## FeScF6 (No. 148)
r²SCAN+rVV10 results
directionally averaged hole effective mass (harmonic mean): 2.310 m₀
max. atomic spin moment ms: 4.195 μ_B

## zirconium monosilicide (ZrSi) (No. 216)
DFT-PBEsol results
total energy with respect to the Cmcm structure: 1512 meV per atom

## rhombohedral potassium niobate, +1% biaxial strain in the (10-10) plane
DFT (LDA) results
mean atomic volume: 12.5 Å³/atom
expt.: unstrained KNbO3 (P4mm): volume = 12.98 Å³/atom (diffraction)

## Hf2RuPd (No. 225)
MS2 results
mean atomic volume: 17.2 Å³/atom

## Ba2FeCd (No. 160)
DFT (LDA) results
remark: doubtful: it includes the strain energy of another functional's geometry
enthalpy of formation: 0.35 eV/atom

## Hf3Si2 (No. 127), -0.5% biaxial strain in the (001) plane
MS-PBEl results
D(E) averaged from about 0.2 eV below to about 0.2 eV above EF: 0.690 states/eV per atom
strain energy per atom: 0.737 meV per atom
avg. in-plane stress (+ = tension): -1.363 GPa

## RuPdP (F-43m)
BLYP results
bulk elastic modulus: 163 GPa

## Na2AlF5 (P4/mmm)
DFT-r2SCAN results
mean atomic volume: 13.1 Å³/atom

## InAl4P5 (No. 160)
DFT-PBEsol results
softest optical mode frequency at q = 0 (negative if unstable): 51.11 cm⁻¹
mean electronic dielectric constant ε∞: 8.736
directionally averaged lattice thermal conductivity κL at 300 K: 30.90 W/m·K
κ_lat ⊥ c at 300 K: 40.03 W/m·K
mean phonon thermal conductivity κph at 300 K, excluding phonon-isotope scattering: 30.94 W/m·K
directionally averaged long-wavelength refractive index: 2.956

## Rb4AuCl3 (No. 221)
DFT-PBEsol results
bulk elastic modulus: 15 GPa

## Ba3Sr3As2PBr3 (No. 8), +1.2% biaxial strain in the (010) plane
DFT-r2SCAN results
softest optical mode frequency at q = 0 (negative if unstable): 56.40 cm⁻¹
mean electronic dielectric constant ε∞: 5.075
directionally averaged long-wavelength refractive index: 2.253

## Ti2Tl (No. 139)
HISS results
remark: without LO-TO splitting
maximum zone-center phonon frequency (no LO-TO splitting): 281 cm⁻¹

## Ca2Pd2CoNiP4 (No. 21)
r²SCAN+rVV10 results
mean atomic volume: 15.3 Å³/atom

## InAl2P2As (No. 8), on the lattice of InAl2P2Sb
TPSSh results
computed smallest direct gap: 2.033 eV

## MgHf2Sn (No. 123)
DFT-PBEsol results
enthalpy of formation: -0.21 eV/atom

## Ag2Pd2Al3 (No. 44)
DFT-r2SCAN results
D(E) averaged from about 0.4 eV below to about 0.4 eV above EF: 0.296 states/eV per atom
ω_max(Γ) of the simulation cell: 310.1 cm⁻¹

## KSe8 (No. 139)
r²SCAN+D4 results
D(E) averaged from about 0.2 eV below to about 0.2 eV above EF: 0.477 states/eV per atom

## Ti2InN (No. 194)
DFT-r2SCAN results
enthalpy of formation: -1.22 eV/atom

## MnFe2Rh (No. 139)
DFT-PBEsol results
remark: doubtful: the run may have ended in a false, metastable or unconverged electronic or spin state
net magnetic moment μ: 0.00 μB per atom

## Cs2ScAlTe4 (No. 5), +2% biaxial strain in the (001) plane
DFT (LDA) results
computed smallest direct gap: 1.879 eV

## V3C2 (No. 167)
DFT-PBEsol results
mean atomic volume: 10.0 Å³/atom

## CdAl3N (No. 221)
MACE-MPA-0 (machine-learned potential) results
remark: doubtful: the cell is unstable against strain in DFT
longitudinal sound velocity vl (polycrystalline): 6.991 km s⁻¹
isotropic aggregate VS: 3.446 km s⁻¹
θD^el: 488.3 K

## copper germanium telluride (Cu2GeTe3) (No. 44)
DFT-r2SCAN results
mean atomic volume: 26.8 Å³/atom

## rutile vanadium dioxide, at 10 GPa
DFT-PBEsol results
mean atomic volume: 9.3 Å³/atom
expt.: VO2 (P42/mnm) at ambient pressure: volume = 9.77 Å³/atom (diffraction)

## SrCo3Ga2 (P6/mmm)
DFT (LDA) results
D(E) averaged from about 0.2 eV below to about 0.2 eV above EF: 1.264 states/eV per atom
DOS spin polarization near EF: -49.51 %
max. atomic spin moment ms: 0.484 μ_B

## Si3N (No. 182)
r²SCAN+SOC results
enthalpy of formation: 0.90 eV/atom

## FrRb2Ag3As2 (No. 166), on the lattice of FrRb2Ag3Sb2
DFT-r2SCAN results
remark: without LO-TO splitting
maximum zone-center phonon frequency (no LO-TO splitting): 211 cm⁻¹

## Si9Ge3N16 (No. 1)
DFT-r2SCAN results
mean electronic dielectric constant ε∞: 4.195
directionally averaged long-wavelength refractive index: 2.048

## copper metasilicate (CuSiO3) (No. 51), -0.5% biaxial strain in the (001) plane
r²SCAN+rVV10 results
remark: not the ground state
net magnetic moment μ: 0.20 μB per atom

## CaPdAlSi2 (No. 119)
optB88-vdW results
remark: without LO-TO splitting
maximum zone-center phonon frequency (no LO-TO splitting): 425 cm⁻¹

## CoIn2Cu (No. 123)
optPBE-vdW results
remark: not the ground state
net magnetic moment μ: 0.17 μB per atom

## zirconium ditelluride (ZrTe2) (No. 166)
rVV10 results
softest optical mode frequency at q = 0 (negative if unstable): 94.56 cm⁻¹